Simulation summary

- (010)-oriented InGa₃As₃Sb surface in Cm, 8.3 Å film: WC ionization potential 4.90 eV
- titanium dioxide(B) in C2/m, (001) surface plane, 12.5 Å film: PBEsol ionization potential 6.96 eV; vs expt.: TiO2 (P42/mnm): ionisation energy = 7.57 eV (single crystal, (001) face, UPS work function plus XPS valence-band edge)
- PbSiCS in R3m, two-dimensional structure, 2 layers: PBEsol+D3 (remark: doubtful) ionization potential 4.03 eV
- (110)-oriented ordered Cd₀.₅Zn₀.₅Te surface in I4̄2d, 11.1 Å film: PBE+D3(BJ) ionization potential 5.18 eV
- gallium aluminum sulfide (GaAlS₃) in C2/m, (010) surface plane, 7.2 Å film: PBEsol ionization potential 5.34 eV
- anatase HfO2 in I41/amd, (100) surface, 4.0 Å film: PBE0@PBE ionization potential 8.71 eV
- monoclinic gallium telluride, two-dimensional structure, 1 layer: optB88-vdW ionization potential 4.61 eV; vs expt.: GaTe (C2/m): ionisation energy = 4.95 eV
- V2MnCoSb2 in R3m, (11-20) surface, 8.3 Å film: r2SCAN (remark: doubtful) ionization potential 4.34 eV
- (112̄0)-oriented NaHFCl surface in R3m, 10.2 Å film: PBE ionization potential 6.94 eV
- lead aluminum hafnium oxide (PbAl₂HfO₆) in P3̄m1, (112̄0) surface plane, 7.0 Å film: PBE ionization potential 4.67 eV
- (110)-oriented BC8 silicon surface, 9.3 Å film, hydrogen-capped: HSE06 ionization potential 4.90 eV
- (010)-oriented AlAsN₂O surface in Cc, 11.6 Å film: r2SCAN+D3(BJ)-ATM ionization potential 6.62 eV
- CdPbSTe in R3m, (11-20) surface, 6.3 Å film: LDA ionization potential 5.18 eV
- (112̄0)-oriented Cs₂HF surface in R3̄m, 6.6 Å film: PBEsol+D3(BJ) ionization potential 3.13 eV
- (010)-oriented ordered Mg₀.₆Zn₀.₄O surface in Immm, 4.3 Å film: PBE ionization potential 5.21 eV
- Sc₂O₃ (scandium oxide) in P3̄m1, (0001) surface plane, 11.1 Å film: PBEsol ionization potential 7.03 eV